Simulation summary

At the PBEsol0 level, Pb₂ZrTiO₆ (Pmm2, orthorhombic) (uniaxial ε_[010] = -4.5%, ε_⊥ = 0) shows a calculated E_g of 4.02 eV. At the DFT-PBEsol level, Ge₇Si₃ (R3m, rhombohedral) (-3% isotropic strain within the (0001) plane) (remark: doubtful: the gap is so narrow that the bands may be crossed or inverted) shows a calculated E_g of 0.05 eV. According to RPBE, an atomically thin sheet of MnBi₂Te₄ (in-plane strain: +1%, biaxial) has a calculated E_g of 0.72 eV. At the DFT-PBEsol level, InAlO₃ (C2/m, monoclinic) shows a calculated E_g of 2.17 eV. At the HSE06@PBE level, a sheet of AlS (on the lattice of GaS) shows a calculated E_g of 2.92 eV. At the DFT-PBEsol level, Cs₂Sr₂BrCl₅ (I4/mmm, tetragonal) shows a calculated E_g of 4.66 eV. At the revPBE level, In₃PAsSb (P3m1, trigonal) shows a calculated E_g of 0.00 eV. Measurements on WSSe (P3m1) find an optical gap of 1.89 eV (film, 1 layer, 4 K, reflectance contrast and photoluminescence). According to r2SCAN+rVV10, WSSe (P-3m1, trigonal) (ε_biax = +2.4% in the (0001) plane, all other strains zero) has a calculated E_g of 0.83 eV. At the HSE06@PBE level, Ga2AlB2N5 (Imm2) shows a calculated E_g of 4.18 eV. At the PBE+D3(BJ) level, RbAgCl₂ (P-3m1, trigonal) (at the lattice parameters of RbAgBr₂) shows a calculated E_g of 2.35 eV. According to PBE+D3(BJ), Bi2O2Se (I4/mmm) has a calculated E_g of 0.34 eV. Experiment gives BeS (F-43m) a band gap of 5.5 eV. At the DFT (LDA) level, wurtzite BeS (P63mc) shows a calculated E_g of 3.49 eV. At the DFT-r2SCAN level, LaCd₃ (Fm-3m, cubic) (at 3 GPa) shows a calculated E_g of 0.00 eV. According to HSE06@PBE, Sn₃GeO₈ (P2/m, monoclinic) has a calculated E_g of 2.30 eV. At the GW (G0W0@PBE) level, InAl₂PAs₂ (Imm2, orthorhombic) (+2.4% isotropic strain within the (010) plane) shows a calculated E_g of 1.66 eV. Measurements on CdS (F-43m) find a band gap of 2.37 eV (zincblende). At the r2SCAN0 level, zincblende CdS shows a calculated E_g of 3.07 eV.